First-principles data

HfPtSi (space group F-43m) by PBE => calculated minimum vertical band gap 2.117 eV
Al2AsSb (space group R3m) by LDA => calculated minimum vertical band gap 0.228 eV
fluorite strontium chloride (space group #225), at the lattice parameters of BaCl2 by GW (G₀W₀@LDA) => calculated minimum vertical band gap 7.579 eV [expt.: unstrained SrCl2 (Fm-3m): band gap = 7.5 eV]
CuBiBr4 (space group R-3m) by PBEsol0 => calculated minimum vertical band gap 2.253 eV
In2AlN3 (space group #156) by HSE03 => calculated minimum vertical band gap 1.168 eV
WSSe (space group #187) by HSE06@PBE => calculated minimum vertical band gap 1.523 eV [expt.: WSSe (alloy, P63/mmc): optical gap = 1.77 eV (1 layer, micro-photoluminescence peak)]
GeSi2N4 (space group #160), at 8 gigapascals by TPSS => calculated minimum vertical band gap 2.867 eV
delta-gallium(III) oxide by HSEsol => calculated minimum vertical band gap 4.266 eV [expt.: Ga2O3 (β, monoclinic, C2/m): smallest direct gap = 4.76 eV]
Al4Se3S (space group #156) by HSE06@PBE => calculated minimum vertical band gap 3.048 eV
Sn2GeSiO8 (space group #5), (100) biaxial strain, ε = +1.5% by HSE06@PBE => calculated minimum vertical band gap 4.451 eV
Sc2InAlO6 (space group #187) by HSE06 => calculated minimum vertical band gap 4.316 eV
ZnCdGa4Se8 (space group #5) by PBEsol => calculated minimum vertical band gap 1.355 eV
Mg5Zn2O7 (space group #166) by PBEsol => calculated minimum vertical band gap 3.009 eV
alpha-germanium monosulfide, +2% strain along the [001] axis, no transverse cell relaxation by HSE06@PBE => calculated minimum vertical band gap 1.886 eV [expt.: unstrained GeS (Pnma): smallest direct gap = 1.6 eV (single crystal, room-temperature absorption)]
BaSr2TiWO8 (space group #160) by HSE06 => calculated minimum vertical band gap 4.936 eV
CaCd2Zn3O6 (space group #156) by HSE06@PBE => calculated minimum vertical band gap 1.731 eV
chalcopyrite lithium aluminum telluride by PBE => calculated minimum vertical band gap 2.613 eV
InAlAsSb (space group #160), (0001) biaxial strain, ε = -2.4% by PBE0 => calculated minimum vertical band gap 1.195 eV
HgZnS2 (space group #156) by r2SCAN+D3(BJ) => calculated minimum vertical band gap 0.933 eV
MgZn7S6Se2 (space group P3m1), -3% biaxial strain in the (0001) plane by PBEsol => calculated minimum vertical band gap 1.428 eV
HgBe3S2Se2 (space group #25), (010) biaxial strain, ε = -2% by HSE06@PBE => calculated minimum vertical band gap 2.322 eV
hexagonal gallium(II) sulfide, -0.75% uniaxial strain parallel to [1-100] by HSE06@PBE => calculated minimum vertical band gap 2.631 eV [expt.: unstrained GaS (P63/mmc): smallest direct gap = 2.92 eV (modulated reflectance at room temperature)]
Ga3Al4P2As5 (space group Cm), -1% biaxial strain in the (010) plane by LDA => calculated minimum vertical band gap 1.466 eV
Mg4SnSiO8 (space group #216) by SCAN => calculated minimum vertical band gap 3.946 eV